Calculated properties

When SrPtPb (space group P2_13) (+3% equibiaxial strain in (001), other strain components zero) is calculated with TASK, the density of states within about 0.4 eV of the Fermi level is 0.419 states/eV per atom.
We ran MACE-MPA-0 (machine-learned potential) on ordered AgCNTe0.5Se0.5 (space group P3m1) and found that its volume is 28 Å³/atom.
We ran HSE06+D3 on C13H12N2O2 (space group P-1) (+1.6% biaxial strain in the (001) plane) and found that its computed smallest direct gap is 3.732 eV, its hole mass (harmonic mean over directions) is 4.790 m_e, its energy relative to the unstrained cell is -0.176 meV/atom and its mean in-plane stress, positive in tension is 0.179 GPa.
When LiMgCoPb (space group F-43m) is calculated with DFT-r2SCAN, the density of states within about 0.2 eV of the Fermi level is 0.597 states/eV per atom, the mean Fermi velocity is 2.762 10⁵ m/s and the spin polarisation near the Fermi level is -74.68 %.
When Mo3Al2C (space group P4132) (-0.8% uniaxial strain along [111]) is calculated with DFT-PBEsol, the volume is 13 Å³/atom.
When Fe2Si (space group P4/mmm) (AFM, alternating (110) planes) is calculated with DFT-PBEsol, the volume is 10 Å³/atom.
We ran DFT-PBEsol on Zr2Pt7 (space group C2/m) and found that its energy of formation is -0.8 eV/atom.
When Si3NbHf2N6 (space group P3m1) is calculated with TM, the density of states within about 0.4 eV of the Fermi level is 0.230 states/eV per atom.
We ran DFT-PBEsol on CrPtAl (space group P6_3/mmc) (remark: not the ground state) and found that its transverse speed of sound in a polycrystal is 2.233 km/s and its elastic Debye temperature is 307.0 K.
We ran MS1 on Ce4Pt3AuIn2 (space group Amm2) and found that its volume is 23 Å³/atom.
In the lab, CBr4 (C2/c) at ambient pressure shows a volume of 31.88 Å³/atom (diffraction). When monoclinic CBr4 (space group C2/c) (at a pressure of 2 GPa) is calculated with r2SCAN+rVV10, the volume is 25 Å³/atom.
When SeOCl2 (space group P2_1/m) is calculated with HSE06+D3, the density is 2.535 g/cm³, the mean distance to the nearest neighbour is 1.902 Å, the lattice constant b is 10.80 Å, the β of the conventional cell is 94.20 ° and the mean distance from the Cl site to its first shell of neighbours is 2.204 Å.
When NaAgMnTe2 (space group Cm) (at a pressure of 0.5 GPa) is calculated with DFT-r2SCAN, the longest distance from Mn to its first shell of neighbours is 3.149 Å and the change in volume is -1.734 %.
We ran DFT-PBEsol on Y6OsO12 (space group R-3) and found that its reflectance at 589 nm is 21.95 %, its refractive index at 589 nm is 2.643, its extinction coefficient at 589 nm is 0.522, its refractive index at 193 nm is 2.690 and its extinction coefficient at 193 nm is 1.059.
When Ba3BiO (space group Pm-3m) (+2% equibiaxial strain in (111), other strain components zero) is calculated with MN12-SX, the computed band gap is 0.0 eV.
When ordered GaCl0.5Br2.5 (space group Pm) is calculated with HSE06+D3, the volume is 37 Å³/atom.
When B2 AgSc (space group Pm-3m) (-1% equibiaxial strain in (001)) is calculated with DFT-PBEsol, the density is 6.583 g/cm³, the mean distance to the nearest neighbour is 2.926 Å, the shortest distance from Ag to its first shell of neighbours is 2.926 Å, the longest distance from Ag to its first shell of neighbours is 2.926 Å and the strain normal to the (001) plane is 1.612 %.
When Pb5GeO8 (space group P-1) (+2% biaxial strain in the (001) plane) is calculated with r2SCAN+rVV10, the longest distance from Pb to its first shell of neighbours is 2.493 Å and the strain normal to the (001) plane is -2.241 %.
We ran DFT-r2SCAN on Mg2Y3Al (space group P-3m1) and found that its density of states within about 0.2 eV of the Fermi level is 0.838 states/eV per atom, its shear modulus (Hill average) is 35.29 GPa, its Young's modulus (Hill average) is 86.28 GPa, its elastic constant C11 is 115.6 GPa, its elastic constant C12 is 27.54 GPa and its elastic constant C13 is 13.66 GPa.
We ran DFT-r2SCAN on Ti6W5Al (space group Immm) and found that its longest distance from Al to its first shell of neighbours is 3.186 Å.
We ran MACE-MPA-0 (machine-learned potential) on ScTaAu8 (space group P4/m) and found that its volume is 18 Å³/atom.
When PPbF7 (space group P-1) is calculated with DFT (LDA), the volume is 12 Å³/atom.
When Ti4FeRh (space group P4/mmm) is calculated with DFT-r2SCAN, the volume is 15 Å³/atom.
We ran DFT-r2SCAN on ScCu2O4 (space group I4_1/a) and found that its net moment is 0.1 μB/atom.